crystal  space group  case  experimental value  method  theoretical smallest direct gap [eV]
Sr2GaNbO6  I4/m, #87  -  band gap = 3.8 eV (powder, diffuse reflectance)  HSE06  5.053
AlRhF6  R-3, #148  uniaxial [1-100] strain of +3%, laterally clamped  -  B3PW91  4.410
cubic CsPbCl3  Pm-3m  -  -  MGGAC  2.466
CdZn2In2O6  R3m  -  -  GGA-PBEsol  0.402
ScInGa2N4  I-4, #82  same cell size and shape as YInGa2N4  -  GW (G₀W₀@HSE06)  2.962
K2Na2SSe  P4mm, #99  -  -  GGA-PBEsol  2.202
Cd4SSe3  Pm  +0.8% biaxial strain in the (001) plane  -  GW (G₀W₀@HSE06)  1.696
Ba2CuO2F  R-3m, #166  -  -  GW (G₀W₀@r2SCAN)  3.675